First-principles data

Crystal & Space group & measured & Method & Average volume per atom [Å^3/atom] \\
\hline
hexagonal LaZn$_{3}$Si$_{2}$ & P6/mmm & - & GGA-PBEsol & 18 \\
cubic ordered Nb$_{3}$Al$_{0.5}$Ga$_{0.5}$ & Pm-3 & - & r²SCAN & 17 \\
tetragonal Y$_{2}$VPO$_{8}$ & I-4m2 & - & LDA & 12 \\
3R-molybdenum diselenide & - & - & r2SCAN+rVV10 & 21 \\
Al4GaB7N12 & P3m1 & - & PET-OMat-S (machine-learned potential) & 8 \\
orthorhombic MoSeTe & Pmma & - & PET-OMAD-S+D3(BJ) (machine-learned potential) & 21 \\
WMoSi4 & C2/m & - & GGA-PBEsol & 13 \\
Sn3CGe2 & P3m1 & - & r²SCAN & 24 \\
trigonal PdAuSn$_{2}$ & P-3m1 & - & PET-OMAD-S (machine-learned potential) & 21 \\
In2TeSe & R3m & - & PET-OMat-S+D3(BJ) (machine-learned potential) & 32 \\
orthorhombic Au$_{2}$O$_{3}$ (gold(III) oxide) & Fdd2 & volume = 12.95 Å³/atom (diffraction) & r²SCAN & 13 \\
InGa2Al3AsP5 & Cm & - & GGA-PBEsol & 21 \\